{"formula": "Ag4Au5Zn", "sg": "P2/m, monoclinic", "case": "+1% [100] uniaxial strain", "xc": "DFT-PBEsol", "cell volume per atom [Å³ per atom]": 16.6}
{"formula": "Tl2SiS3", "sg": "C2/m, monoclinic", "xc": "PET-MAD-S 1.6 (machine-learned potential)", "cell volume per atom [Å³ per atom]": 27.2}
{"formula": "CaZrSeO6", "sg": "P312", "xc": "DFT-PBEsol", "cell volume per atom [Å³ per atom]": 12.8}
{"formula": "Ag2CuSiSe4", "sg": "I-42m, tetragonal", "xc": "DFT-r2SCAN", "cell volume per atom [Å³ per atom]": 23.3}
{"formula": "ordered In0.5Al0.5P0.5Sb0.5", "sg": "P3m1, trigonal", "xc": "revTPSS", "cell volume per atom [Å³ per atom]": 27.1}
{"formula": "Nb3ZnIn2", "sg": "P4/mmm", "xc": "DFT-r2SCAN", "cell volume per atom [Å³ per atom]": 18.2}
{"formula": "As2S3 (arsenic(III) sulfide)", "sg": "P-1, triclinic", "case": "-1% (001) biaxial strain", "xc": "MACE-MPA-0+D3(BJ) (machine-learned potential)", "cell volume per atom [Å³ per atom]": 23.7, "measured": "unstrained As2S3 (P-1): volume = 24.42 Å³/atom (diffraction)"}
{"formula": "ordered Hf0.5Zr0.5V3Ge2", "sg": "Amm2, orthorhombic", "case": "+1.2% (001) biaxial strain", "xc": "MACE-MPA-0 (machine-learned potential)", "cell volume per atom [Å³ per atom]": 15.8}
{"formula": "half-Heusler LuNiSb", "xc": "DFT-PBEsol", "cell volume per atom [Å³ per atom]": 19.7, "measured": "volume = 20.04 Å³/atom (diffraction)"}
{"formula": "hexagonal delafossite YCuO2", "case": "+2.4% (10-10) biaxial strain", "xc": "PET-OMAD-S+D3(BJ) (machine-learned potential)", "cell volume per atom [Å³ per atom]": 15.2}
{"formula": "Zr6B3N2", "sg": "C2/m, monoclinic", "xc": "MACE-MPA-0 (machine-learned potential)", "cell volume per atom [Å³ per atom]": 14.8}
{"formula": "PtAg", "sg": "R-3m, rhombohedral", "case": "+0.5% (0001) biaxial strain", "xc": "DFT-r2SCAN", "cell volume per atom [Å³ per atom]": 16.1}